When C49 ZrSi$_{2}$ (under biaxial strain of -3% in the (001) plane, other dimensions fixed) is calculated with PET-OMat-S (machine-learned potential) (remark: without LO-TO splitting), the highest zone-center phonon frequency is 449 cm⁻¹. We ran ωB97X on Cd$_{4}$PbSTe$_{4}$ (space group R3m) (remark: doubtful: the k-mesh, or the interpolation on it, may be too coarse) and found that its calculated smallest direct gap is 7.287 eV. We ran rVV10 on LaSc2H3At6 (space group Cm) and found that its hole mass (harmonic mean over directions) is 1.317 m_e, its shear modulus (Hill average) is 10.93 GPa, its Young's modulus (Hill average) is 29.12 GPa and its Poisson's ratio (Hill average) is 0.332. We ran MACE-MPA-0 (machine-learned potential) on HfV$_{3}$P$_{2}$ (space group I4mm) and found that its lowest optical phonon at the zone centre (negative if imaginary) is 114.1 cm⁻¹. When BeCu$_{2}$BrCl$_{3}$ (space group Cm) is calculated with HSE, the calculated smallest direct gap is 3.849 eV. When Mo (Im-3m) is measured, the Poisson's ratio is 0.293 (fiber), the longitudinal speed of sound is 6.29 km/s (293 K), the transverse speed of sound is 3.41 km/s (bcc, at 2.25 MHz) and the Debye temperature is 450 K (compiled low-temperature limit). We ran r²SCAN on Mo (space group Im-3m) and found that its Poisson's ratio (Hill average) is 0.299, its longitudinal speed of sound in a polycrystal is 6.600 km/s, its transverse speed of sound in a polycrystal is 3.533 km/s and its elastic Debye temperature is 469.1 K. We ran PET-OMat-S (machine-learned potential) on RbMgBi (space group P4/nmm) (-1.5% biaxial strain in the (110) plane) and found that its volume is 36 Å³ per atom. When Ti$_{6}$Nb$_{4}$CoPd (space group I4/mmm) is calculated with LDA, the volume is 15 Å³ per atom. We ran MACE-MPA-0 (machine-learned potential) on YPd$_{6}$Sb (space group P4/mmm) and found that its elastic constant C44 is 52.39 GPa, its Poisson's ratio (Hill average) is 0.361, its longitudinal speed of sound in a polycrystal is 4.418 km/s, its transverse speed of sound in a polycrystal is 2.058 km/s and its elastic Debye temperature is 267.5 K. We ran AM05 on Ti$_{2}$MoNi (space group Fm$\bar{3}$m) and found that its volume is 14 Å³ per atom. We ran r²SCAN on LiMgPtAs (space group F$\bar{4}$3m) and found that its bulk modulus is 100 GPa. When RuPt$_{2}$Li (space group P4/mmm) is calculated with HSE, the calculated band gap is 0.0 eV. When InTe (space group Fm-3m) is calculated with GGA-PBEsol (remark: without LO-TO splitting), the highest zone-center phonon frequency is 89 cm⁻¹. We ran PET-OMat-S (machine-learned potential) on HgSn$_{3}$S$_{2}$Te$_{2}$ (space group Cm) and found that its shear modulus (Hill average) is 7.98 GPa, its Young's modulus (Hill average) is 21.89 GPa, its highest zone-centre vibration of the computed cell is 225.0 cm⁻¹, its Poisson's ratio (Hill average) is 0.372, its longitudinal speed of sound in a polycrystal is 2.635 km/s and its transverse speed of sound in a polycrystal is 1.190 km/s. We ran rev-vdW-DF2 on B11 TiAu (space group P4/nmm) (+0.8% uniaxial strain along [001]) and found that its lowest optical phonon at the zone centre (negative if imaginary) is 103.3 cm⁻¹. When W$_{3}$N$_{2}$ (space group R$\bar{3}$m) is calculated with r²SCAN, the volume is 11 Å³ per atom. When TaNiCo4 (space group F-43m) is calculated with r2SCAN+rVV10, the density of states within about 0.2 eV of the Fermi level is 1.182 states/eV per atom, the spin polarisation near the Fermi level is -59.72 % and the largest spin moment on one atom is 1.729 μB. When LiCuInAlTe$_{2}$S$_{2}$ (space group P1) is calculated with PET-OMAD-S+D3(BJ) (machine-learned potential), the bulk modulus is 49 GPa. When CsNa$_{2}$BN$_{2}$ (space group I4/mmm) is calculated with TASK, the mean electron effective mass is 0.60 electron masses. When NaTe (space group P-1) is calculated with GGA-PBEsol, the volume is 35 Å³ per atom. We ran WC on BaSr$_{3}$Pd (space group Pm$\bar{3}$m) and found that its volume is 42 Å³ per atom. We ran vdW-DF-cx on LaYV$_{2}$O$_{8}$ (space group I$\bar{4}$m2) (remark: doubtful) and found that its hole mass (harmonic mean over directions) is 3.972 m_e. We ran HSE06+D3(BJ) on Hg$_{3}$SbAs$_{2}$P$_{3}$ (space group Cm) (remark: doubtful: it includes the strain energy of another functional's geometry) and found that its formation energy is 0.2 eV per atom. We ran r²SCAN on ordered In$_{0.4}$Ga$_{0.6}$P$_{0.8}$Sb$_{0.2}$ (space group R3m) ((0001) in-plane biaxial strain of -0.8%) and found that its energy relative to the unstrained cell is 1.489 meV/atom and its mean in-plane stress, positive in tension is -1.256 GPa.